Calculated properties

formula, symmetry, case, experiment, functional, average volume per atom [Å3/atom]
Ca4Cu3TiO9, Ima2, -, -, r2SCAN+U, 12
CaV2O6, Pbcn, -, -, r2SCAN+rVV10, 11
ordered Hg0.25Zn0.75S, Pmn21, -, -, r2SCAN, 21
Na4CdO3, I-4m2, -, -, r2SCAN+rVV10, 14
InRhVO6, P42nm, -, -, r2SCAN, 11
ZrSi2-type titanium digermanide, -, ISPIN = 1, TiGe2 (Fddd): volume 15.97 Å³/atom (diffraction), r2SCAN, 16
CaZnUO5, Pca21, -, -, r2SCAN, 14
Zn4InP5, Pm, -, -, r2SCAN+rVV10, 20